MgCr$_{5}$S$_{8}$ in F$\bar{4}$3m / LDA / calculated E$_{gap}$: 0.00 eV
CsCl-type CdO, at p = 12 GPa / r2SCAN+D3(BJ) / calculated E$_{gap}$: 0.00 eV [expt.: CdO (phase not stated) at ambient pressure: band gap 0.84 eV (low-temperature data where available)]
LaAlSe$_{2}$ in Cm / HSE06 / calculated E$_{gap}$: 0.85 eV
Cu$_{2}$CdGeSe$_{2}$Te$_{2}$ in C2 / Hartree-Fock / calculated E$_{gap}$: 6.89 eV
In$_{3}$Ag$_{2}$Co$_{2}$Sb$_{3}$ in P3m1, -3.6% [1$\bar{1}$00] uniaxial strain / r2SCAN / calculated E$_{gap}$: 0.00 eV
Nb$_{2}$CSe$_{2}$ in R$\bar{3}$m, starting from the R$\bar{3}$m structure / HSE06+D3(BJ) / calculated E$_{gap}$: 0.00 eV
Pt5Ga3 in Pbam / rVV10 / calculated E$_{gap}$: 0.00 eV
CdH$_{2}$ in Pbcn / LDA / calculated E$_{gap}$: 0.52 eV
SiSe2 in Ibam, -1.5% uniaxial strain along [100] / SCAN0 / calculated E$_{gap}$: 3.79 eV [expt.: unstrained SiSe2 (phase not stated): band gap 2.4 eV]
MnAuCoGe in F$\bar{4}$3m / r2SCAN-L / calculated E$_{gap}$: 0.00 eV
C$_{6}$H$_{14}$P$_{4}$O$_{4}$Te$_{2}$ in P$\bar{1}$, +1.2% isotropic strain within the (001) plane / DD-r2SCANH / calculated E$_{gap}$: 1.66 eV
Nb2S2SeTe in Pm / rVV10 / calculated E$_{gap}$: 0.00 eV
Ac2S2Te in P-3m1 / CAM-B3LYP / calculated E$_{gap}$: 5.81 eV
Sr$_{2}$SnTe$_{3}$ in P$\bar{3}$m1 / HSE06 / calculated E$_{gap}$: 1.86 eV
RbTaCl$_{6}$ in R$\bar{3}$m / SCAN / calculated E$_{gap}$: 3.05 eV
Sc$_{2}$FeAl$_{4}$Ga$_{2}$ in I4/mmm / HSE06 / calculated E$_{gap}$: 0.00 eV
SnSi3Sb4S4 in P1 / HSE06+D3(BJ) / calculated E$_{gap}$: 0.87 eV
Al$_{5}$Sb$_{3}$Te$_{3}$ in Pmm2 / DD-RSH-CAM / calculated E$_{gap}$: 1.44 eV
oxide argyrodite Li$_{6}$PO$_{5}$Br, +1.5% isotropic strain within the (001) plane / HSE06 / calculated E$_{gap}$: 6.96 eV
Nb3W2 in C2/m, on the lattice of V3W2 / optB88-vdW / calculated E$_{gap}$: 0.00 eV
AuS in P2$_{1}$/c / LDA (remark: doubtful: it relaxed to a cell whose proportions differ from the given one's by over 8%) / calculated E$_{gap}$: 0.00 eV
Ga$_{7}$P$_{6}$Sb in R3m / HSE06 / calculated E$_{gap}$: 0.64 eV
FeCoNi$_{2}$ in I4/mmm / AM05 / calculated E$_{gap}$: 0.00 eV
P in Pm$\bar{3}$m / rev-vdW-DF2 / calculated E$_{gap}$: 0.00 eV [expt.: P (orthorhombic layered black phosphorus, Cmce): band gap 0.3 eV (electrical measurements)]
La$_{2}$Rh$_{3}$Ag in R$\bar{3}$m / LDA / calculated E$_{gap}$: 0.00 eV
V$_{2}$Au in C2/m / HISS / calculated E$_{gap}$: 0.00 eV
ordered Mg$_{0.5}$Cd$_{0.5}$S$_{0.75}$Se$_{0.25}$ in R3m / B3LYP / calculated E$_{gap}$: 2.63 eV
Ge$_{2}$Si$_{5}$C in P3m1 / HSE06 / calculated E$_{gap}$: 0.00 eV
C$_{18}$H$_{14}$O$_{2}$Se$_{2}$ in P$\bar{1}$ / DD-r2SCANH (remark: doubtful: the k-mesh, or the interpolation on it, may be too coarse) / calculated E$_{gap}$: 1.25 eV
TaV$_{3}$Pd$_{4}$ in P$\bar{1}$ / SG4 / calculated E$_{gap}$: 0.00 eV
In$_{7}$As$_{3}$Bi$_{4}$ in R3m / PBEsol / calculated E$_{gap}$: 0.00 eV
C$_{12}$H$_{4}$Cl$_{4}$S$_{4}$ in P2$_{1}$/c / HSE06+D3(BJ) / calculated E$_{gap}$: 3.18 eV